According to G0W0 from r²SCAN, ordered ZnSnSb$_{0.5}$P$_{1.5}$ (C2, monoclinic) has a theoretical band gap by G0W0 to which the spectrum is moved of 1.02 eV and a theoretical band gap by G0W0 of 1.02 eV. According to G0W0 from r²SCAN, Sn$_{2}$BeMgAs$_{4}$ (I-4, tetragonal) has a theoretical band gap by G0W0 to which the spectrum is moved of 1.41 eV and a theoretical band gap by G0W0 of 1.41 eV. According to G0W0 from r²SCAN, Ba2Nb2O7 (P-1) (gap: G0W0, wavelength: 800, thickness: 500) has a theoretical band gap by G0W0 to which the spectrum is moved of 6.93 eV. According to G0W0 from r²SCAN, Al2Si2O7 (C2/c) (gap: G0W0, wavelength: 308, thickness: 500) has a theoretical band gap by G0W0 to which the spectrum is moved of 8.85 eV. According to G0W0 from r²SCAN, chalcostibite copper antimony disulfide (gap: G0W0, wavelength: 589, thickness: 30) has a theoretical band gap by G0W0 to which the spectrum is moved of 1.17 eV. As measured, it has a band gap of 1.5 eV. At the G0W0 from r²SCAN level, ordered Mg$_{0.75}$Zn$_{0.25}$Te (P-43m, cubic) shows a theoretical band gap by G0W0 to which the spectrum is moved of 3.48 eV. According to G0W0 from r²SCAN, Zn$_{3}$Te$_{2}$Se (Cc, monoclinic) has a theoretical band gap by G0W0 to which the spectrum is moved of 2.47 eV and a theoretical band gap by G0W0 of 2.47 eV. At the G0W0 from r²SCAN level, MgZn4Te5 (I-4) shows a theoretical band gap by G0W0 to which the spectrum is moved of 2.84 eV and a theoretical band gap by G0W0 of 2.84 eV. At the G0W0 from r²SCAN level, ordered Ge$_{0.25}$Si$_{0.75}$ (P-4m2, tetragonal) shows a theoretical band gap by G0W0 to which the spectrum is moved of 1.07 eV and a theoretical band gap by G0W0 of 1.07 eV. According to G0W0 from r²SCAN, AlSr$_{3}$Sb$_{3}$ (Cmce, orthorhombic) has a theoretical band gap by G0W0 to which the spectrum is moved of 1.35 eV and a theoretical band gap by G0W0 of 1.35 eV. In experiments on it, the band gap is 0.7 eV. According to G0W0 from r²SCAN, chalcopyrite MgSiP2 (I-42d) (gap: G0W0, wavelength: 589, thickness: 500) has a theoretical band gap by G0W0 to which the spectrum is moved of 2.29 eV. As measured, it has a band gap of 2.34 eV (chalcopyrite, UV-vis-NIR transmittance). At the G0W0 from r²SCAN level, Be$_{2}$ZnSe$_{3}$ (Cmc2$_{1}$, orthorhombic) shows a theoretical band gap by G0W0 to which the spectrum is moved of 4.59 eV and a theoretical band gap by G0W0 of 4.59 eV. According to G0W0 from r²SCAN, kesterite CZGS (I-4, tetragonal) (gap: G0W0, wavelength: 248, thickness: 500) has a theoretical band gap by G0W0 to which the spectrum is moved of 1.47 eV. In experiments on it, the band gap is 2.25 eV (single crystal, spectroscopic ellipsometry at room temperature). At the G0W0 from r²SCAN level, PbSb2O6-type calcium metaantimonate (P-31m, trigonal) (gap: G0W0, wavelength: 589, thickness: 500) shows a theoretical band gap by G0W0 to which the spectrum is moved of 5.74 eV. Experimentally, it has a band gap of 3.6 eV (layered structure). According to G0W0 from r²SCAN, ZnSe (zinc(II) selenide) has a theoretical band gap by G0W0 to which the spectrum is moved of 2.82 eV. Experiment gives ZnSe (F-43m) a band gap of 2.67 eV (zincblende). According to G0W0 from r²SCAN, Zn$_{3}$SeS$_{2}$ (Cc, monoclinic) has a theoretical band gap by G0W0 to which the spectrum is moved of 3.37 eV and a theoretical band gap by G0W0 of 3.37 eV. At the G0W0 from r²SCAN level, ZnSr$_{2}$SbP (Cmc2$_{1}$, orthorhombic) shows a theoretical band gap by G0W0 to which the spectrum is moved of 0.96 eV and a theoretical band gap by G0W0 of 0.96 eV. According to G0W0 from r²SCAN, MgHg2Cd2Te5 (I-4m2) has a theoretical band gap by G0W0 to which the spectrum is moved of 1.18 eV and a theoretical band gap by G0W0 of 1.18 eV. According to G0W0 from r²SCAN, SnTi$_{2}$CaO$_{6}$ (Pmn2$_{1}$, orthorhombic) (gap: G0W0, wavelength: 633, thickness: 500) has a theoretical band gap by G0W0 to which the spectrum is moved of 2.66 eV. According to G0W0 from r²SCAN, tetradymite-type Sb$_{2}$Te$_{2}$Se has a theoretical band gap by G0W0 to which the spectrum is moved of 0.39 eV and a theoretical band gap by G0W0 of 0.39 eV. Experiment gives it a band gap of 0.34 eV (296 K, optical transmission).